formula  symmetry  system  theory  remark  result  experiment
B2 RuAl  Pm-3m  +2.4% uniaxial strain along [110], other dimensions held  PET-MAD-S 1.6 (machine-learned potential)  -  E(ε) − E(0) 7.838 meV/atom; uniaxial tensile stress (negative in compression) 7.727 GPa  -
Be₂Zn₃S₃Se₂  #160  -  MACE-MPA-0+D3(BJ) (machine-learned potential)  without LO-TO splitting  highest-frequency Γ mode without LO–TO splitting 550 cm⁻¹  -
Nb2CoAlS2  Pm  -0.5% uniaxial strain along [100]  PBE  -  average volume per atom 15.3 Å³/atom  -
ZnIn₂PbO₆  #187  -  SevenNet-l3i5 (machine-learned potential)  -  average volume per atom 13.6 Å³/atom  -
SrMnSbF  #129  +3% [001] uniaxial strain, lateral dimensions fixed  PBEsol  -  total magnetic moment per atom 0.00 μB per atom  -
Cs₂HgF₄  #139  under biaxial strain of -1.5% in the (001) plane  LDA  -  strain along the (001) plane normal 1.324 %  -
In₂PAs  #160  -  GFN1-xTB (tight binding)  -  single-crystal elastic constant C44 15.05 GPa; Poisson's ratio from the Hill-averaged bulk and shear moduli 0.361; HV (empirical estimate) 2.759 GPa; polycrystalline longitudinal sound velocity 4.058 km s⁻¹; vt (polycrystal) 1.892 km s⁻¹; elastic-constant Debye temperature TD 210.7 K  -
Fe₂Co₃Ni₃  #47  -  PET-OMat-S (machine-learned potential)  -  ΔHf -0.05 eV/atom  -
tin(II) selenide (SnSe)  -  2D slab  HSE06@PBE  -  CBM depth below vacuum 3.26 eV  -
silicon diselenide (SiSe₂)  #152  under biaxial strain of -1% in the (0001) plane  GW (G0W0 from PBEsol)  -  calculated smallest valence-to-conduction band gap at the same k-point 2.322 eV  -
Sc₂SeTe₂  -  2D slab  HSE06  -  CBM depth below vacuum 4.76 eV  -
Ge₂SSe  #11  -  HSE06@PBE  -  calculated Eg 1.43 eV  Ge2SSe (alloy, Pnma): band gap = 1.28 eV (optical absorption)